Computed values

* ordered Cu2Sn0.5Si0.5Te3 (Cm): r2SCAN mean density of states in a window of roughly ±0.4 eV centred on E_F 0.159 states/eV per atom, energy of mixing ΔE_mix (reference states: Cu2SnTe3 and Cu2SiTe3, both in space group Imm2) 3.836 meV per atom
* Sc4Pt3Ga intermetallic (R-3m), neutral Sc vacancy (8-fold site), simulation box of 32 atoms: optB86b-vdW mean density of states in a window of roughly ±0.4 eV centred on E_F 0.670 states/eV per atom
* TiTa5C3 (R3), Nb substituting for Ta (site 2 of 3), 1 in 20: PBEsol mean density of states in a window of roughly ±0.4 eV centred on E_F 0.511 states/eV per atom
* L12 CuAu3, substitutional Pt on the Au site, substituted fraction x = 1/24: OFR2 mean density of states in a window of roughly ±0.4 eV centred on E_F 0.283 states/eV per atom
* Ba5GaSi2 (Fmmm): r2SCAN mean density of states in a window of roughly ±0.4 eV centred on E_F 0.836 states/eV per atom
* GaBaSbF (P4/nmm), neutral N interstitial, simulation box of 32 atoms: r2SCAN+D3(BJ)-ATM (remark: doubtful) mean density of states in a window of roughly ±0.4 eV centred on E_F 0.152 states/eV per atom
* Cu2Fe3Al3 intermetallic (Immm): r2SCAN (remark: doubtful: it relaxed to a cell whose proportions differ from the given one's by over 8%) mean density of states in a window of roughly ±0.4 eV centred on E_F 0.475 states/eV per atom, spin polarization around the Fermi energy -15.17 %, max. atomic spin moment m_s 2.419 Bohr magnetons
* Zr6PtPd intermetallic (Pm-3), neutral Zr-on-Pt antisite defect, simulation box of 32 atoms: r2SCAN+SOC mean density of states in a window of roughly ±0.4 eV centred on E_F 1.124 states/eV per atom
* A15 AuTa3, substitutional Mo on the Ta site, substituted fraction x = 1/24: HSE06 mean density of states in a window of roughly ±0.4 eV centred on E_F 0.860 states/eV per atom
* δ-Ni2Al3 (P-3m1), substitutional Co on the Ni site, substituted fraction x = 1/18: LDA mean density of states in a window of roughly ±0.4 eV centred on E_F 0.296 states/eV per atom
* BaNi4O8 (barium nickel oxide) (R-3m): PBEsol+SOC mean density of states in a window of roughly ±0.4 eV centred on E_F 0.609 states/eV per atom, max. atomic spin moment m_s 1.069 Bohr magnetons, largest single-atom μ_orb (magnitude) 0.081 Bohr magnetons
* MgScPd6 (P4/mmm): vdW-DF-cx mean density of states in a window of roughly ±0.4 eV centred on E_F 0.811 states/eV per atom
* Sc4HfN5 (scandium hafnium nitride) (Immm), substitutional B on the N site (site 3 of 3), 20% B substitution: TM mean density of states in a window of roughly ±0.4 eV centred on E_F 0.295 states/eV per atom
* Heusler Co2FeGe: HSEsol mean density of states in a window of roughly ±0.4 eV centred on E_F 0.117 states/eV per atom, spin polarization around the Fermi energy 96.24 %, max. atomic spin moment m_s 3.289 Bohr magnetons
* Fe2O3 (iron oxide) (R-3c): PBEsol+U mean density of states in a window of roughly ±0.4 eV centred on E_F 0.009 states/eV per atom, max. atomic spin moment m_s 4.482 Bohr magnetons [experimental value: ordered moment = 4.22 μB (for Fe)]
* Mg2Pd3Sb (P-3m1), neutral Mg-on-Sb antisite, 36-atom cell: vdW-DF2 mean density of states in a window of roughly ±0.4 eV centred on E_F 0.346 states/eV per atom
* Ca2Pd9Bi (P4/mmm), Zn substituting for Pd (site 1 of 4), 1 in 18: HSE06 mean density of states in a window of roughly ±0.4 eV centred on E_F 0.317 states/eV per atom
* CoNi7 (P-6m2), neutral C interstitial, 24-atom cell: HSE06 (remark: doubtful: the cells may be in different spin or electronic states, so their differences needn't come from the stated change) mean density of states in a window of roughly ±0.4 eV centred on E_F 0.308 states/eV per atom, spin polarization around the Fermi energy -15.87 %, total magnetic moment per cell 21.23 Bohr magnetons, max. atomic spin moment m_s 2.224 Bohr magnetons
* CrZr2TaC4 (chromium zirconium tantalum carbide) (Cmmm), neutral Cr vacancy, simulation box of 32 atoms: r2SCAN+rVV10 mean density of states in a window of roughly ±0.4 eV centred on E_F 0.227 states/eV per atom, spin polarization around the Fermi energy 28.58 %, total magnetic moment per cell 5.154 Bohr magnetons, max. atomic spin moment m_s 2.406 Bohr magnetons
* orthorhombic CoLa2O4, substitutional N on the O site (6-fold site), substituted fraction x = 1/16: r2SCAN mean density of states in a window of roughly ±0.4 eV centred on E_F 0.107 states/eV per atom, spin polarization around the Fermi energy -77.22 %, max. atomic spin moment m_s 2.413 Bohr magnetons
* GaGeSb (P-3m1), neutral Sb vacancy, simulation box of 24 atoms: HSE06 mean density of states in a window of roughly ±0.4 eV centred on E_F 0.115 states/eV per atom
* LaAg4Zn8 intermetallic (C2/m), neutral Ag vacancy (site 1 of 2), simulation box of 26 atoms: HSE06 mean density of states in a window of roughly ±0.4 eV centred on E_F 0.414 states/eV per atom
* Hf2Si (hafnium silicide) (I4/mcm), substitutional Na on the Si site, substituted fraction x = 1/8: PBEsol mean density of states in a window of roughly ±0.4 eV centred on E_F 0.558 states/eV per atom
* Ti5Se4 (titanium selenide) (I4/m), substitutional Ce on the Ti site (12-fold site), substituted fraction x = 1/15: PBEsol mean density of states in a window of roughly ±0.4 eV centred on E_F 0.751 states/eV per atom
* Ca6TaO8 (calcium tantalum oxide) (I4/mmm), substitutional F on the O site (6-fold site), substituted fraction x = 1/16: HISS mean density of states in a window of roughly ±0.4 eV centred on E_F 0.175 states/eV per atom
* MgIn12Sn3 intermetallic (P4/mmm), neutral Mg-on-In antisite defect (site 4 of 5), simulation box of 32 atoms: SG4 mean density of states in a window of roughly ±0.4 eV centred on E_F 0.452 states/eV per atom
* FePd6Zn5 (C2/m): vdW-DF-cx mean density of states in a window of roughly ±0.4 eV centred on E_F 0.428 states/eV per atom, spin polarization around the Fermi energy -45.33 %, max. atomic spin moment m_s 3.155 Bohr magnetons
* Nb3B2 (niobium boride) (P4/mbm), substitutional Al on the Nb site (6-fold site), substituted fraction x = 1/18: HSE06 mean density of states in a window of roughly ±0.4 eV centred on E_F 0.261 states/eV per atom
* PtLa4SeS2 (P2/m): PBEsol mean density of states in a window of roughly ±0.4 eV centred on E_F 0.637 states/eV per atom
* Ag6SnSb (silver tin antimonide) (P4/mmm), substitutional Cd on the Sn site, substituted fraction x = 1/4: r2SCAN (remark: doubtful) mean density of states in a window of roughly ±0.4 eV centred on E_F 0.286 states/eV per atom
* CaLaPt4 intermetallic (F-43m), neutral Ca vacancy, simulation box of 24 atoms: HSE06 mean density of states in a window of roughly ±0.4 eV centred on E_F 0.507 states/eV per atom
* Ta4W2Mo3 intermetallic (P-3m1): vdW-DF3-opt1 mean density of states in a window of roughly ±0.4 eV centred on E_F 0.584 states/eV per atom